Calculated properties

BaV2HfO6 in P4/mmm, #123 by r2SCAN-L -> density of states within about 0.2 eV of the Fermi level 0.255 states/eV per atom, spin polarisation near the Fermi level 92.15 %, largest spin moment on one atom 1.686 μB
TaCo2B in P21/c by MACE-MPA-0 (machine-learned potential) -> formation energy -0.50 eV/atom
Mo4RhPt in F-43m by r2SCAN meta-GGA -> formation energy 0.18 eV/atom
Ti3Ir2NiPb2Si in Amm2 by DFT (PBEsol) -> volume 16.6 Å³/atom
Cd3Zn2Se4Te in Imm2 by Stillinger-Weber (force field) (remark: without LO-TO splitting) -> highest zone-center phonon 317 cm-1
Mg2GdAg in I4/mmm by HSE12s -> magnetic moment 0.00 μB/atom
ZrTiCo2 in Fm-3m, #225, -2.4% equibiaxial strain in (111), other strain components zero by N12 -> calculated band gap 0.00 eV
Al5NPAs3 in R3m, #160 by DFT (PBEsol) -> formation energy -0.43 eV/atom
LiAg2TaSe4 in I-4 by r2SCAN meta-GGA -> volume 26.0 Å³/atom
monoclinic gadolinium niobate, uniaxial strain ∥ [010]: +2%, transverse dimensions constant by PBE0 -> magnetic moment 1.17 μB/atom
V3Se in I-42m, #121, uniaxial strain ∥ [001]: +4.5%, transverse dimensions constant by HSE06 hybrid DFT -> density of states within about 0.4 eV of the Fermi level 0.543 states/eV per atom
TaPt6Sn in P4/mmm by PET-MAD-S 1.6 (machine-learned potential) -> formation energy -0.57 eV/atom
Ge3Sn2SiN8 in Pm, #6 by r2SCAN meta-GGA -> volume 13.3 Å³/atom
C6H2Cl4 in P2_1/c, #14 by rVV10 -> density 1.927 g/cm³, mean distance to the nearest neighbour 1.408 Å, lattice constant a 4.765 Å, lattice constant b 10.84 Å, lattice constant c 7.506 Å, β of the conventional cell 106.3 ° [experimental value: a = 3.796, b = 10.518 Å (single crystal, 173 K, single-crystal X-ray diffraction, on the paper's own axes)]
Sr2AuAsO6 in C2/m, +0.75% biaxial strain in the (010) plane by mBJ (remark: doubtful) -> hole mass (harmonic mean over directions) 3.374 m_e
Cu2CdSnTe4 in I-42m, +2% uniaxial strain along [110] by DFT (PBEsol) -> energy relative to the unstrained cell 1.903 meV/atom, uniaxial stress, positive in tension 1.065 GPa